{"formula": "In3(BF4)F2", "sg": "Cmcm", "xc": "r2SCAN+rVV10", "first-order pressure coefficient of the electronic gap [meV/GPa]": -319, "computed band gap volume deformation potential [eV]": 4.68, "computed aV (lowest direct gap) [eV]": 3.83, "bulk modulus [GPa]": 14.7}
{"formula": "WCaBO5", "sg": "C2/c, monoclinic", "xc": "r2SCAN+U", "first-order pressure coefficient of the electronic gap [meV/GPa]": -22.1, "computed band gap volume deformation potential [eV]": 3.62, "computed aV (lowest direct gap) [eV]": 3.64, "fractional change in magnetic moment per fractional change in volume": 0.07, "bulk modulus [GPa]": 164}
{"formula": "SrBaTe4", "sg": "P4/nbm, tetragonal", "xc": "r2SCAN+rVV10", "first-order pressure coefficient of the electronic gap [meV/GPa]": -16.5, "computed band gap volume deformation potential [eV]": 0.58, "computed aV (lowest direct gap) [eV]": 1.71, "bulk modulus [GPa]": 34.8}
{"formula": "Bi2NiFeTi2", "sg": "I-42d, tetragonal", "xc": "DFT-r2SCAN", "first-order pressure coefficient of the electronic gap [meV/GPa]": 27.5, "computed band gap volume deformation potential [eV]": -2.62, "computed aV (lowest direct gap) [eV]": -4.40, "fractional change in magnetic moment per fractional change in volume": 6.88, "bulk modulus [GPa]": 95.0}
{"formula": "Sn2Pt2NbLa", "sg": "Pmn21, orthorhombic", "xc": "DFT-r2SCAN", "first-order pressure coefficient of the electronic gap [meV/GPa]": -2.1, "computed band gap volume deformation potential [eV]": 0.24, "computed aV (lowest direct gap) [eV]": 0.04, "bulk modulus [GPa]": 112}
{"formula": "NbCu2GdSr2O8", "sg": "I4/mcm, tetragonal", "xc": "DFT-r2SCAN", "first-order pressure coefficient of the electronic gap [meV/GPa]": 2.6, "computed band gap volume deformation potential [eV]": -0.37, "computed aV (lowest direct gap) [eV]": 0.28, "fractional change in magnetic moment per fractional change in volume": 0.07, "bulk modulus [GPa]": 140}
{"formula": "InSn4As5", "sg": "R3m", "xc": "r2SCAN+rVV10", "first-order pressure coefficient of the electronic gap [meV/GPa]": -78.0, "computed band gap volume deformation potential [eV]": 1.54, "computed aV (lowest direct gap) [eV]": 1.55, "bulk modulus [GPa]": 19.7}
{"formula": "InSb2Se4Br", "sg": "C2/m, monoclinic", "xc": "r2SCAN+rVV10", "first-order pressure coefficient of the electronic gap [meV/GPa]": -31.7, "computed band gap volume deformation potential [eV]": 0.93, "computed aV (lowest direct gap) [eV]": 0.53, "bulk modulus [GPa]": 29.3}
{"formula": "PbZrO3", "sg": "Pbam", "lab value": "bulk modulus 154 GPa (orthorhombic (I), Birch-Murnaghan fit with K' fixed at 4, high-pressure X-ray diffraction)", "xc": "DFT-r2SCAN", "first-order pressure coefficient of the electronic gap [meV/GPa]": -35.0, "computed band gap volume deformation potential [eV]": 4.30, "computed aV (lowest direct gap) [eV]": 4.30, "bulk modulus [GPa]": 123}
{"formula": "SeS", "sg": "Fddd, orthorhombic", "xc": "r2SCAN+rVV10", "first-order pressure coefficient of the electronic gap [meV/GPa]": -356, "computed band gap volume deformation potential [eV]": 1.87, "computed aV (lowest direct gap) [eV]": 1.26, "bulk modulus [GPa]": 5.2}
{"formula": "WSc3O7", "sg": "C2221, orthorhombic", "xc": "r2SCAN+U", "first-order pressure coefficient of the electronic gap [meV/GPa]": 8.5, "computed band gap volume deformation potential [eV]": -1.41, "computed aV (lowest direct gap) [eV]": -1.67, "fractional change in magnetic moment per fractional change in volume": 0.18, "bulk modulus [GPa]": 167}
{"formula": "CdCu2SiS4", "sg": "I-42m, tetragonal", "xc": "DFT-r2SCAN", "first-order pressure coefficient of the electronic gap [meV/GPa]": 56.1, "computed band gap volume deformation potential [eV]": -4.57, "computed aV (lowest direct gap) [eV]": -4.57, "bulk modulus [GPa]": 81.4}
{"formula": "C12H10BrCuN6", "sg": "P-1, triclinic", "xc": "r2SCAN+rVV10", "first-order pressure coefficient of the electronic gap [meV/GPa]": -76.1, "computed band gap volume deformation potential [eV]": 0.99, "computed aV (lowest direct gap) [eV]": 0.90, "bulk modulus [GPa]": 13.0}
{"formula": "NbTiO4", "sg": "C2/m, monoclinic", "xc": "r2SCAN+U", "first-order pressure coefficient of the electronic gap [meV/GPa]": -28.5, "computed band gap volume deformation potential [eV]": 4.70, "computed aV (lowest direct gap) [eV]": 4.74, "fractional change in magnetic moment per fractional change in volume": 0.58, "bulk modulus [GPa]": 165}
{"formula": "cubic perovskite AgMgF3", "sg": "Pm-3m", "xc": "DFT-r2SCAN", "first-order pressure coefficient of the electronic gap [meV/GPa]": 2.6, "computed band gap volume deformation potential [eV]": -0.24, "computed aV (lowest direct gap) [eV]": -1.32, "bulk modulus [GPa]": 92.9}
{"formula": "VCaF7", "sg": "P21/m, monoclinic", "xc": "DFT-r2SCAN", "first-order pressure coefficient of the electronic gap [meV/GPa]": -29.5, "computed band gap volume deformation potential [eV]": 1.14, "computed aV (lowest direct gap) [eV]": 1.14, "bulk modulus [GPa]": 38.7}
{"formula": "Fe3O2F4", "sg": "C2, monoclinic", "xc": "r2SCAN+U", "first-order pressure coefficient of the electronic gap [meV/GPa]": -3.2, "computed band gap volume deformation potential [eV]": 0.46, "computed aV (lowest direct gap) [eV]": 0.46, "fractional change in magnetic moment per fractional change in volume": 0.12, "bulk modulus [GPa]": 142}
{"formula": "Sr2LaIrO6", "sg": "C2/m", "xc": "DFT-r2SCAN", "first-order pressure coefficient of the electronic gap [meV/GPa]": -9.6, "computed band gap volume deformation potential [eV]": 1.26, "computed aV (lowest direct gap) [eV]": 1.19, "fractional change in magnetic moment per fractional change in volume": 0.20, "bulk modulus [GPa]": 131}
{"formula": "Li4P2S6", "sg": "P-3m1, trigonal", "xc": "DFT-r2SCAN", "first-order pressure coefficient of the electronic gap [meV/GPa]": -5.7, "computed band gap volume deformation potential [eV]": 0.21, "computed aV (lowest direct gap) [eV]": -0.06, "bulk modulus [GPa]": 36.6}
{"formula": "FePSe", "sg": "P21/c, monoclinic", "xc": "DFT-r2SCAN", "first-order pressure coefficient of the electronic gap [meV/GPa]": 11.4, "computed band gap volume deformation potential [eV]": -1.67, "computed aV (lowest direct gap) [eV]": -1.82, "bulk modulus [GPa]": 146}
{"formula": "NiCa2Te4O10Cl2", "sg": "P-1, triclinic", "xc": "r2SCAN+U", "first-order pressure coefficient of the electronic gap [meV/GPa]": -19.9, "computed band gap volume deformation potential [eV]": 0.95, "computed aV (lowest direct gap) [eV]": 0.10, "fractional change in magnetic moment per fractional change in volume": -0.02, "bulk modulus [GPa]": 47.5}
{"formula": "Sr4LaO10B3", "sg": "Cm, monoclinic", "xc": "DFT-r2SCAN", "first-order pressure coefficient of the electronic gap [meV/GPa]": 53.2, "computed band gap volume deformation potential [eV]": -4.87, "computed aV (lowest direct gap) [eV]": -4.87, "bulk modulus [GPa]": 91.6}
{"formula": "Bi2AlLiK2", "sg": "Ibam, orthorhombic", "xc": "r2SCAN+rVV10", "first-order pressure coefficient of the electronic gap [meV/GPa]": 142, "computed band gap volume deformation potential [eV]": -3.11, "computed aV (lowest direct gap) [eV]": -3.27, "bulk modulus [GPa]": 21.8}
{"formula": "TcBr3", "sg": "Pmmn, orthorhombic", "xc": "r2SCAN+rVV10", "first-order pressure coefficient of the electronic gap [meV/GPa]": -17.5, "computed band gap volume deformation potential [eV]": 0.28, "computed aV (lowest direct gap) [eV]": 0.38, "fractional change in magnetic moment per fractional change in volume": 0.46, "bulk modulus [GPa]": 15.9}
{"formula": "MoY3O7", "sg": "C2221, orthorhombic", "xc": "r2SCAN+U", "first-order pressure coefficient of the electronic gap [meV/GPa]": 7.2, "computed band gap volume deformation potential [eV]": -0.98, "computed aV (lowest direct gap) [eV]": -0.77, "fractional change in magnetic moment per fractional change in volume": 0.20, "bulk modulus [GPa]": 137}
{"formula": "C5H8O5", "sg": "C2", "xc": "r2SCAN+rVV10", "first-order pressure coefficient of the electronic gap [meV/GPa]": -109, "computed band gap volume deformation potential [eV]": 1.65, "computed aV (lowest direct gap) [eV]": 1.65, "bulk modulus [GPa]": 15.2}
{"formula": "Zr2TeSe3", "sg": "C2/m, monoclinic", "xc": "r2SCAN+rVV10", "first-order pressure coefficient of the electronic gap [meV/GPa]": -89.8, "computed band gap volume deformation potential [eV]": 2.25, "computed aV (lowest direct gap) [eV]": 1.89, "bulk modulus [GPa]": 25.0}
{"formula": "Zn4NaAs3", "sg": "R-3m, rhombohedral", "xc": "DFT-r2SCAN", "first-order pressure coefficient of the electronic gap [meV/GPa]": -20.2, "computed band gap volume deformation potential [eV]": 0.94, "computed aV (lowest direct gap) [eV]": -0.21, "bulk modulus [GPa]": 46.3}
{"formula": "V2Mg3O8", "sg": "R-3m, rhombohedral", "xc": "DFT-r2SCAN", "first-order pressure coefficient of the electronic gap [meV/GPa]": 1.0, "computed band gap volume deformation potential [eV]": -0.12, "computed aV (lowest direct gap) [eV]": -0.08, "bulk modulus [GPa]": 125}
{"formula": "Ta2SnSrO7", "sg": "I-4m2, tetragonal", "xc": "DFT-r2SCAN", "first-order pressure coefficient of the electronic gap [meV/GPa]": -85.6, "computed band gap volume deformation potential [eV]": 12.1, "computed aV (lowest direct gap) [eV]": 4.92, "bulk modulus [GPa]": 142}
{"formula": "NaPF6", "sg": "Fm-3m", "xc": "DFT-r2SCAN", "first-order pressure coefficient of the electronic gap [meV/GPa]": 125, "computed band gap volume deformation potential [eV]": -3.37, "computed aV (lowest direct gap) [eV]": -3.37, "bulk modulus [GPa]": 27.0}
{"formula": "montroydite (HgO)", "sg": "Pnma, orthorhombic", "lab value": "bulk modulus 44 GPa (powder, high-pressure X-ray diffraction)", "xc": "r2SCAN+rVV10", "first-order pressure coefficient of the electronic gap [meV/GPa]": -46.8, "computed band gap volume deformation potential [eV]": 2.23, "computed aV (lowest direct gap) [eV]": 1.46, "bulk modulus [GPa]": 47.5}